At the revPBE+D3(BJ) level, InNaSe$_2$ in R-3m (+1.2% axial strain in the [1-100] direction) (remark: without LO-TO splitting) shows a highest phonon wavenumber at q = 0 (without LO–TO splitting) of 216 cm⁻¹.
At the DFT-PBEsol level, cobalt aluminum oxide (CoAl$_2$O$_4$) in Fd-3m (biaxial ε$_∥$ = +2.4%, (001) plane) (remark: without LO-TO splitting) shows a highest phonon wavenumber at q = 0 (without LO–TO splitting) of 730 cm⁻¹. As measured, unstrained CoAl2O4 (Fd-3m) has a highest zone-centre phonon of 755 cm⁻¹ (single crystal, Raman).
At the DFT-PBEsol level, ordered CdSe$_{0.5}$Te$_{0.5}$ in P-4m2 (remark: without LO-TO splitting) shows a highest phonon wavenumber at q = 0 (without LO–TO splitting) of 170 cm⁻¹.
According to SevenNet-l3i5 (machine-learned potential), CoF2 in P42/mnm (+0.8% biaxial strain in the (001) plane) (remark: without LO-TO splitting) has a highest phonon wavenumber at q = 0 (without LO–TO splitting) of 439 cm⁻¹.
At the SevenNet-l3i5 (machine-learned potential) level, La2TiVS6 in Fm-3m (remark: without LO-TO splitting) shows a highest phonon wavenumber at q = 0 (without LO–TO splitting) of 460 cm⁻¹.
According to PET-OMat-S (machine-learned potential), BInP$_2$ in P3m1 (remark: without LO-TO splitting) has a highest phonon wavenumber at q = 0 (without LO–TO splitting) of 677 cm⁻¹.
At the DFT-PBE level, BeZnSeTe in P3m1 (remark: without LO-TO splitting) shows a highest phonon wavenumber at q = 0 (without LO–TO splitting) of 492 cm⁻¹.
At the PET-OMat-S (machine-learned potential) level, O$_5$SbTa in I4mm (remark: without LO-TO splitting) shows a highest phonon wavenumber at q = 0 (without LO–TO splitting) of 986 cm⁻¹.
At the MACE-MPA-0 (machine-learned potential) level, EuSeSrTe in R3m (remark: without LO-TO splitting) shows a highest phonon wavenumber at q = 0 (without LO–TO splitting) of 133 cm⁻¹.
At the PET-OMat-S (machine-learned potential) level, ordered Si$_{0.5}$Ge$_{0.5}$ in P3m1 (-0.75% axial strain in the [0001] direction) (remark: without LO-TO splitting) shows a highest phonon wavenumber at q = 0 (without LO–TO splitting) of 472 cm⁻¹. In the lab, Si0.5Ge0.5 (diamond-type random alloy, Fd-3m) shows a highest zone-centre phonon of 490 cm⁻¹ (film, 300 K, Raman scattering).
At the PET-MAD-S 1.6 (machine-learned potential) level, Li$_2$NbO$_6$Sb in R-3 (remark: without LO-TO splitting) shows a highest phonon wavenumber at q = 0 (without LO–TO splitting) of 843 cm⁻¹.
According to DFT-PBEsol, Al4InN5 in R-3m (remark: without LO-TO splitting) has a highest phonon wavenumber at q = 0 (without LO–TO splitting) of 787 cm⁻¹.